First-principles data

sodium tantalate (R3m) by r2SCAN -> average volume per atom 12 Å^3/atom; vs lab value: NaTaO3 (Pnma): volume = 12.54 Å³/atom (diffraction)
BC₂N (R3m) by r2SCAN -> average volume per atom 6 Å^3/atom
Li₂Mg₂Pt (R3̄m) by r2SCAN+rVV10 -> average volume per atom 17 Å^3/atom
Ca2BeWN4 (I-4) by PBE -> average volume per atom 13 Å^3/atom
CsRbBr6 (R-3m) by r2SCAN -> average volume per atom 37 Å^3/atom
calcium chloride iodide (Pmn2₁) by r2SCAN+rVV10 -> average volume per atom 33 Å^3/atom
Li₂Al₅H (I4mm) by r2SCAN -> average volume per atom 15 Å^3/atom
delta′-niobium nitride (P6₃/mmc) by r2SCAN -> average volume per atom 11 Å^3/atom; vs lab value: volume = 10.55 Å³/atom (diffraction)